(010) SrS2 surface (C2/c), 9.0 Å slab; HSE06; ionization potential (IP) 5.07 eV
barite (BaSO4), (100) surface, 8.8 Å slab; PBEsol; ionization potential (IP) 6.09 eV
(010) MgAgInSe3 surface (Cm), 6.4 Å slab; PBEsol; ionization potential (IP) 5.51 eV
(11-20) In3AlN3P surface (P3m1), 3.5 Å slab; r²SCAN; ionization potential (IP) 5.49 eV
BaSrPBr (R3m), (11-20) surface, 9.0 Å film; PBEsol+D3(BJ); ionization potential (IP) 3.30 eV
InGa4As2Sb3 (R3m), (11-20) surface, 6.4 Å film; HSE06; ionization potential (IP) 5.12 eV
(110) Pb2HgO2Cl2 surface (C2/m), 7.3 Å slab; HSE06; ionization potential (IP) 7.47 eV
Lu2S2Te (Immm), (010) surface, 7.8 Å film; r2SCAN+D3(BJ)-ATM+SOC; ionization potential (IP) 5.51 eV
ScTaO4 (P2/m), isolated sheet, 3-layer stack; rVV10; ionization potential (IP) 8.09 eV
(11-20) CdHgS2 surface (P3m1), 4.1 Å slab; HSE06; ionization potential (IP) 6.37 eV
(11-20) YbZn2As2 surface (P-3m1), 8.3 Å slab; r2SCAN+SOC; ionization potential (IP) 3.36 eV
(100) MgBeZn2O4 surface (I-42m), 6.6 Å slab; HSE06; ionization potential (IP) 7.18 eV
(100) K2PtH4 surface (P4_2/mnm), 5.6 Å slab; LDA; ionization potential (IP) 5.00 eV
InGeTe3, sheet; HSE06; ionization potential (IP) 5.72 eV
(11-20) Cs4KH5 surface (R-3m), 8.6 Å slab; LDA; ionization potential (IP) 2.73 eV
(11-20) BeHgZn2S4 surface (R3m), 3.8 Å slab; PBEsol; ionization potential (IP) 6.21 eV
(100) CsCu2Cl2I surface (P2_1/m), 14.1 Å slab; HSE06; ionization potential (IP) 5.42 eV
SnAt2 (P6_3mc), isolated sheet, 2-layer stack; N12-SX; ionization potential (IP) 5.48 eV
AcAt3, film, in (0001) orientation,, t ≈ 12 Å, outermost At atoms replaced with I; optB86b-vdW; ionization potential (IP) 5.64 eV
(010) SrSO3 surface (P2_1/m), 10.5 Å slab; PBEsol; ionization potential (IP) 5.86 eV
(100) CsAc2F7 surface (Cmmm), 3.9 Å slab; HSE06; ionization potential (IP) 8.93 eV
(100) SnO2 surface (Pnma), 9.2 Å slab; TASK; ionization potential (IP) 7.11 eV [measured: SnO2 (rutile, P42/mnm): ionisation energy 8.5 eV]
Fe2Ga2S5 (P6_3/mmc), isolated sheet, 2-layer stack; HISS (remark: not the ground state); ionization potential (IP) 5.30 eV
ScSeCl, isolated sheet; r²SCAN; ionization potential (IP) 6.37 eV